Q: What does DFT-PBEsol give for Nb3P4Ta (space group P1) (chemically ordered, C2)?
A: The theoretical energy band gap is 0.00 eV.

Task: estimate the MACE-MPA-0 (machine-learned potential) result for CaBe2Ge2-type As2Pt2Sr (under biaxial strain of +3% in the (001) plane, other dimensions fixed).
Answer: ΔE vs. the undeformed cell 18.53 meV per atom and average in-plane stress (σ_xx + σ_yy)/2 (tensile > 0) 4.471 GPa

Q: What does HSE06@PBE give for CdTe4Zn3 (space group Cm) ((001) biaxial strain, ε = -1.5%)?
A: The theoretical E_g (direct) is 1.902 eV.

Q: What does GW (G₀W₀@PBE) give for LaScO3 (lanthanum scandate) (space group P3m1) (same cell size and shape as LaYO3)?
A: The theoretical energy band gap is 5.20 eV.
As measured, unstrained LaScO3 (Pnma) has a band gap of 6.0 eV (onset of optical conductivity).

Q: What does DFT-PBEsol give for CuPd3 (space group I4/mmm)?
A: The elastic Debye temperature θ_D is 310.9 K.

Q: What does DFT-PBE give for FeMnNiPt (space group Pmmm)?
A: The heat of formation is -0.14 eV atom⁻¹.

Task: estimate the PBE+U result for FeVBO4 (space group Pnma).
Answer: heat of formation -2.38 eV atom⁻¹

Q: What does DFT (r2SCAN) give for HfO6Sr2Zr (space group Fm-3m)?
A: The heat of formation is -3.58 eV atom⁻¹.

Task: estimate the DFT-PBE result for alpha-scandium (remark: doubtful).
Answer: ⟨v_F⟩ 2.252 10⁵ m/s

Q: What does DFT (r2SCAN) give for BaNb2O6Sn (space group P4/mmm) (10 GPa)?
A: The unit-cell edge length a is 4.006 Å, the lattice parameter c is 8.022 Å, the calculated density is 6.937 g/cm3, the mean nearest-neighbour distance is 2.165 Å and the average of the 12 shortest interatomic distances from the Sn site is 2.823 Å.

Task: estimate the GFN1-xTB (tight binding) result for a two-dimensional crystal of Se4TiZr (biaxial in-plane strain ε = +1%).
Answer: density of states within about 0.2 eV of the Fermi energy 0.582 states/eV per atom, ΔE vs. the undeformed cell 1.201 meV per atom and avg. in-plane σ_2D (tension > 0) 0.415 N/m

Q: What does hybrid DFT (HSE06) give for Mg2SnSiN4 (space group I-42m) (remark: doubtful: it includes the strain energy of another functional's geometry)?
A: The relative energy E_rel (reference: I-4 ordering) is 29.66 meV per atom.